DFT results

AuZn5 (space group P-62m), (0001) plane strained biaxially by -1.5%, remaining dimensions unchanged / DFT-PBEsol (remark: without LO-TO splitting) / top optical phonon 215 cm⁻¹
Rb2TeO3 (space group P321), (0001) plane strained biaxially by -0.75% / DFT-r2SCAN / volume 23 Å³ per atom [experimental value: unstrained Rb2TeO3 (C2/m): volume 22.73 Å³/atom (diffraction)]
LiSb3O4Cl2 (space group Amm2) / DFT-r2SCAN / lowest optical phonon at the zone centre (negative if imaginary) 80.00 cm⁻¹ / mean electronic relative permittivity 5.144 / long-wavelength refractive index (mean over directions) 2.268
bromellite (BeO), shear strain of +1.8% between the [0001] and [1-100] directions / PET-OMAD-S (machine-learned potential) / mean lattice thermal conductivity at 300 K 321.2 W/(m K) / lattice thermal conductivity across the c axis at 300 K 321.3 W/(m K) / lattice thermal conductivity along the c axis at 300 K 320.9 W/(m K) / mean lattice thermal conductivity at 300 K with a single isotope of each element 327.3 W/(m K) [experimental value: unstrained BeO (P63mc): thermal conductivity 2.5 W/(cm K) (approximate), thermal conductivity 270 W/(m K) (ceramic, 323 K, 99.5% BeO); unstrained BeO (bromellite, P63mc): thermal conductivity 370 W/(m K) (in the basal plane)]